Computed values

When the Hf-Pt-Sn compound HfPtSn [F$\bar{4}$3m] is calculated with rVV10, the mean atomic volume is 22.2 Å3/atom. Experiment gives it a volume of 20.94 Å³/atom (diffraction).
We ran RPBE on KPb2Cl5 [P21/c] (remark: without LO-TO splitting) and found that its top zone-centre optical mode is 211 cm^-1.
We ran r2SCAN with spin-orbit coupling on chalcopyrite CdGeP$_{2}$ [I$\bar{4}$2d] (geometry: r2SCAN) (remark: by independent particles and with the shift to HSE06's gap, at long wavelengths) and found that its refraction index is 3.17 and its Δn is 0.00757. When it is measured, the refractive index is 3.15 (chalcopyrite, at 10600 nm) and the size of the birefringence is 0.0551 (at 850 nm, optically positive, prism).
When Li2PbGeS4 [I-42m] is calculated with rev-vdW-DF2, the lattice parameter a is 6.524 angstrom and the unit-cell parameter c is 7.832 angstrom. Measurements on it find a = 6.522, c = 7.76 Å.